Calculated properties

compound	space group	case	functional	remark	result	measured
Ti4AuAg	P4/mmm, no. 123	-	EAM (force field)	doubtful: it relaxed to a cell whose proportions differ from the given one's by over 8%	volume 18.0 Å³/atom	-
TaSnSSe3	P3m1	Cl substituting for S, 1 in 4	PET-OMAD-S (machine-learned potential)	doubtful: it includes the strain energy of another functional's geometry	substitution energy -0.56 eV	-
ordered Ga0.25Al0.75P0.25Sb0.75	R3m, no. 160	point defect V_Al⁰ (site 2 of 3), calculated in a cell of 32 atoms	HSEsol	-	density of states within about 0.4 eV of the Fermi level 0.202 states/eV per atom	-
GaAl2As3	P63mc	Si substituting for As (next to 4 Al), 1 in 24	PBEsol	doubtful: the moment doesn't fit the electron count, so bands are partly filled on this k-mesh	net spin moment of the cell 0.556 μB; largest spin moment on one atom 0.096 μB	-
Ca2Mn2P2N	C2/m, no. 12	(0 1 0) slab, film 3.7 angstroms in thickness	PBEsol+DMFT	-	largest lasting moment of a d shell in the paramagnet 1.266 μB; largest instantaneous moment of a d shell 2.283 μB; mass enhancement of the quasiparticles 2.557	-
TiVMo2N4	P3m1, no. 156	-	MACE-MPA-0 (machine-learned potential)	-	elastic constant C44 155.6 GPa; Poisson's ratio (Hill average) 0.295; longitudinal speed of sound in a polycrystal 9.007 km/s; transverse speed of sound in a polycrystal 4.855 km/s; elastic Debye temperature 757.0 K	-
HoIn3	Pm-3m, no. 221	(1 1 1) slab, film 5.3 angstroms in thickness	PBEsol+SOC	-	density of states within about 0.2 eV of the Fermi level 1.326 states/eV per atom; largest spin moment on one atom 3.322 μB; largest orbital moment on one atom, in size 3.400 μB	-
anorpiment (As2S3)	P-1	Br substituting for S (site 5 of 6), 1 in 24	rVV10	-	substitution energy 0.31 eV	-
Au3Ag2In	Pmmn, no. 59	(1 0 0) slab, film 7.2 angstroms in thickness	PET-MAD-S 1.6 (machine-learned potential)	-	surface energy 0.75 J/m2	-
NiCuSn4	P4/mmm, no. 123	point defect Cd_Sn, on 1 of 16 sublattice sites	WC	doubtful: it includes the strain energy of another functional's geometry	substitution energy -0.10 eV	-
Cd2ZnSe3	P3m1, no. 156	point defect Ga_Cd (site 2 of 2), on 1 of 8 sublattice sites	PBEsol	-	computed widest gap near the Fermi level 0.439 eV; computed gap between filled and empty levels 0.000 eV	undoped Cd2ZnSe3 (alloy, P63mc): band gap = 1.99 eV (295 K, photoluminescence)
SrLaIn	P63/mmc, no. 194	-	HSE06	doubtful: it includes the strain energy of another functional's geometry	energy of formation -0.47 eV/atom	-